Calculated properties

hexagonal magnesium sulfide (MgS) in P63mc was studied in PBE, where its density equals 2.024 g/cm³, its mean distance to the nearest neighbour equals 2.466 Å, its lattice constant a equals 4.034 Å, its lattice constant c equals 26.24 Å and its mean distance from the Mg site to its 4 nearest neighbours equals 2.467 Å. Experimentally, MgS (Fm-3m) has a density of 2.68 g/cm³ (pycnometry).

Within WC, Mn2Co2N in P4/mmm (+1% biaxial strain in the (110) plane) is found to have a density of states within about 0.2 eV of the Fermi level of 1.308 states/eV per atom, a spin polarisation near the Fermi level of 2.60 % and a largest spin moment on one atom of 1.787 μB.

orthorhombic Zn3SeTe2 in Imm2 was studied in LDA, where its calculated smallest direct gap equals 0.699 eV.

monoclinic SrZrZn4Sb4 in P2/m was studied in PBEsol, where its density of states within about 0.2 eV of the Fermi level equals 0.452 states/eV per atom.

tetragonal Mg4MnO5 in I4/mmm (under biaxial strain of +2% in the (001) plane, other dimensions fixed) was studied in rigid-ion Morse (force field), where its energy relative to the unstrained cell equals 8.418 meV/atom and its mean in-plane stress, positive in tension equals 6.476 GPa.

zincblende zinc sulfide in F-43m ((110) in-plane biaxial strain of +1.5%) was studied in PBEsol+D3(BJ), where its calculated smallest direct gap equals 2.239 eV. As measured, unstrained ZnS (sphalerite, F-43m) has a band gap of 3.6 eV (at Γ).

GaAlNP in Pmm2 was studied in PET-MAD-S 1.6 (machine-learned potential), where its bulk modulus equals 124 GPa.

SnWO5 in Cc (at 2 GPa) was studied in MS2 (remark: doubtful), where its hole mass (harmonic mean over directions) equals 7.377 m_e.

Within PBE, K2TaNbO6 in P4/mmm (+1% biaxial strain in the (001) plane) is found to have a calculated smallest direct gap of 1.999 eV.

CaMgCo2Al8 in Cmmm was studied in PET-OMat-S (machine-learned potential), where its formation energy equals -0.29 eV per atom.

Ga3AlP4 in Amm2 (+0.75% biaxial strain in the (001) plane) was studied in PBEsol (remark: without LO-TO splitting), where its highest zone-center phonon frequency equals 435 cm⁻¹.

monoclinic ScCu2AlO4 in P2/m was studied in MACE-MPA-0 (machine-learned potential), where its volume equals 11.7 Å³ per atom.

MnGeS2 in C2/m was studied in LDA+U, where its largest spin moment on one atom equals 4.386 μB.

cubic Mg3ZnO4 in Pm-3m (P = 5 GPa) was studied in r²SCAN, where its lowest optical phonon at the zone centre (negative if imaginary) equals 196.8 cm⁻¹ and its mean electronic relative permittivity equals 3.399.

rocksalt sodium iodide ((001) in-plane biaxial strain of -1.2%) was studied in PBEsol, where its lowest optical phonon at the zone centre (negative if imaginary) equals 113.8 cm⁻¹, its mean electronic relative permittivity equals 3.518, its long-wavelength refractive index (mean over directions) equals 1.876 and its birefringence (extraordinary less ordinary index) equals 0.000. Experimentally, unstrained NaI (Fm-3m) has an electronic permittivity of 2.93 and a refractive index of 1.7745 (at 589 nm, 298 K).

Within BLYP+U, trigonal Ce2TiO6 in P-3m1 (remark: doubtful) is found to have a mean electron effective mass of 4.41 electron masses.

trigonal Ga3AlN4 in P3m1 (under biaxial strain of +1% in the (0001) plane, other dimensions fixed) was studied in LDA, where its calculated smallest direct gap equals 2.420 eV. In the lab, Ga3AlN4 (alloy, P63mc) shows a band gap of 3.95 eV (film, 106 nm, 300 K, spectroscopic ellipsometry).

orthorhombic MoSnS4 in Cmmm was studied in MACE-MPA-0 (machine-learned potential), where its volume equals 21.6 Å³ per atom.

Hf3AlC2 MAX phase in P63/mmc was studied in PBEsol, where its formation energy equals -0.85 eV per atom.

Within r²SCAN, TaNiIn2 in I4/mmm is found to have a calculated band gap of 0.00 eV.

Within HSE06@PBE, cubic MgZnO2 in Fd-3m is found to have a calculated band gap of 4.59 eV. In experiments on MgZnO2 (alloy, P63mc), the band gap is 4.5 eV (film).

hexagonal PdFe in P-6m2 was studied in SevenNet-0 (machine-learned potential), where its formation energy equals -0.06 eV per atom.

Within PBE, InGaAs2 in P3m1 (-2% biaxial strain in the (10-10) plane) is found to have an energy relative to the unstrained cell of 7.917 meV/atom and a mean in-plane stress, positive in tension of -2.352 GPa.

Within PBE+rVV10L, 2H-tungsten ditelluride in P63/mmc ((0001) in-plane biaxial strain of -1.5%) is found to have a volume of 25.0 Å³ per atom.

Within r²SCAN, rhombohedral Cd2SeTe in R-3m (shear strain of +3% between the [1-100] and [0001] directions) is found to have a density of states within about 0.2 eV of the Fermi level of 0.224 states/eV per atom, a mean Fermi velocity of 4.134 10⁵ m/s, an energy relative to the unstrained cell of 2.225 meV/atom and a shear stress of 0.930 GPa.

Within PBE, orthorhombic gallium vanadate (GaVO4) in Cmmm (P = 15 GPa) is found to have a mean electron effective mass of 0.74 electron masses.

tetragonal Hf3ZrO8 in I-42m was studied in HSE06@PBE, where its calculated smallest direct gap equals 6.408 eV.

β-SnSe in Cmcm was studied in mBJ, where its calculated band gap equals 0.53 eV. In experiments on SnSe (Pnma), the band gap is 0.9 eV (indirect).

Within PBE, sinoite (disilicon dinitride oxide) ((010) in-plane biaxial strain of -1.5%) is found to have a mean in-plane stress, positive in tension of -4.912 GPa.

orthorhombic Cd3SSe2 in Imm2 was studied in HSE06@PBE, where its calculated band gap equals 1.41 eV.

trigonal In2AlAs3 in P3m1 (ε = -3% along [1-100], all other strain components zero) was studied in HSE03, where its calculated smallest direct gap equals 0.907 eV.

cubic Mo2Co in Fm-3m (P = 16 GPa) was studied in rev-vdW-DF2, where its density of states within about 0.2 eV of the Fermi level equals 1.183 states/eV per atom.